Simulation summary

| Formula | Symmetry | System | Theory | Remark | Result | expt. |
|---|---|---|---|---|---|---|
| TiGeO4 | I-4m2 | (001) in-plane biaxial strain of -2% | rigid-ion Morse (force field) | - | strain-induced change in total energy 9.465 meV atom⁻¹; average in-plane stress (σxx + σyy)/2 (tensile > 0) -7.035 GPa | - |
| Pb6SSe5 | C2/m | (100) in-plane biaxial strain of -0.5% | hybrid DFT (HSE06) | - | longest Se bond length in the first coordination shell 3.120 Å; lattice strain perpendicular to the (100) planes 0.496 % | - |
| TeSeO4 | Pmc21 | - | r2SCAN+D3(BJ) | - | ρ 5.084 g/cm³; avg. NN distance rNN 1.750 Å; a-axis lattice constant 5.218 Å; average distance from Se to its 3 nearest neighbors 1.733 Å; average distance from Te to its 3 nearest neighbors 1.922 Å | TeSeO4 (Cc): density = 4.927 g/cm³ (X-ray diffraction) |
| SnMo2Ti | Ama2 | - | DFT (r2SCAN) | doubtful | intrinsic resistivity at 300 K 87 μΩ·cm | - |
| Sc3S2 | R-3m | - | DFT (r2SCAN) | without LO-TO splitting | ω_max(Γ) 334 cm^-1 | - |
| AlB3As4 | R3m | - | DFT-LDA | - | DOS near EF (about ±0.2 eV) 0.088 states/eV per atom | - |
| RhO2F6 | P-1 | - | rVV10 | - | computed bandgap 0.0 eV | - |
| NiAs-type chromium(II) selenide | - | - | MACE-MPA-0 (machine-learned potential) | not the ground state | formation energy per atom -0.3 eV atom⁻¹ | - |
| Pt8PdAu3 | C2/m | - | DFT (PBEsol) | - | computed bandgap 0.0 eV | - |
| TiZr2TaN4 | Cmmm | - | DFT (r2SCAN) | doubtful: the k-mesh, or the interpolation on it, may be too coarse | a-axis lattice constant 6.319 Å; unit-cell edge length b 8.914 Å; lattice constant c 3.155 Å | - |
| Ni7Mn | Fm-3m | - | DFT-LDA | - | magnetization M 0.9 μB/atom | - |
| HfSnS4 | I-4 | - | PET-OMat-S (machine-learned potential) | - | lowest zone-center optical phonon frequency (negative if imaginary) 64.14 cm^-1; κl,avg (300 K) 1.479 W/m-K; basal-plane (⊥ c) lattice thermal conductivity at T = 300 K 1.359 W/m-K; c-axis phonon thermal conductivity κph at T = 300 K 1.718 W/m-K; mean phonon thermal conductivity κph at 300 K, excluding phonon-isotope scattering 1.483 W/m-K | - |
| AlRhIrTi | I-4m2 | - | vdW-DF3-opt2 | - | mean atomic volume 14 Å³/atom | - |
| CdHgSTe | P3m1 | - | r2SCAN50 | - | computed bandgap 2.5 eV | - |
| Al3Ga2P3N2 | R3m | - | DFT (PBEsol) | - | formation energy per atom -0.4 eV atom⁻¹ | - |
| Al2In3P2Sb3 | R3m | (0001) in-plane biaxial strain of -1.5% | GAM | - | lowest zone-center optical phonon frequency (negative if imaginary) 32.58 cm^-1 | - |
| Zn3Hg2MgSe6 | P3m1 | - | DFT (r2SCAN) | - | lowest zone-center optical phonon frequency (negative if imaginary) 18.10 cm^-1; κl,avg (300 K) 1.778 W/m-K; basal-plane (⊥ c) lattice thermal conductivity at T = 300 K 2.292 W/m-K; mean phonon thermal conductivity κph at 300 K, excluding phonon-isotope scattering 1.822 W/m-K | - |
| wurtzite zinc selenide | P6_3mc | (10-10) in-plane biaxial strain of -3% | DFT (r2SCAN) | - | total (electronic + ionic) dielectric constant 9 | unstrained ZnSe (F-43m): static permittivity = 9.2 (300 K) |
| CaSr2Ra3Se3Te3 | Cm | - | N12 | doubtful: it includes the strain energy of another functional's geometry | ΔE_mix vs. R3m RaSrSeTe and R3m RaCaSeTe 3.547 meV atom⁻¹ | - |
| GaLaSe2 | Pmn2_1 | - | AM05 | - | mean atomic volume 24 Å³/atom | - |
| W2HfSi2C5 | P3m1 | - | DFT (PBEsol) | - | lowest zone-center optical phonon frequency (negative if imaginary) -26.02 cm^-1 | - |
| pyrite-type silicon diarsenide | Pa-3 | - | DFT (r2SCAN) | - | formation energy per atom 0.0 eV atom⁻¹ | SiAs2 (Pbam): formation enthalpy = -11.1 kJ/mol, or -0.03835 eV/atom (298 K, direct synthesis drop calorimetry) |
| Si2CGe | P3m1 | - | r2SCAN+SOC | - | formation energy per atom 0.3 eV atom⁻¹ | - |
| PdSrF6 | Fm-3m | (001) in-plane biaxial strain of +1% | DFT (r2SCAN) | - | ρ 3.154 g/cm³; avg. NN distance rNN 1.971 Å; smallest first-neighbour distance of fluorine 1.908 Å; longest F bond length in the first coordination shell 1.915 Å; lattice strain perpendicular to the (001) planes -0.154 % | - |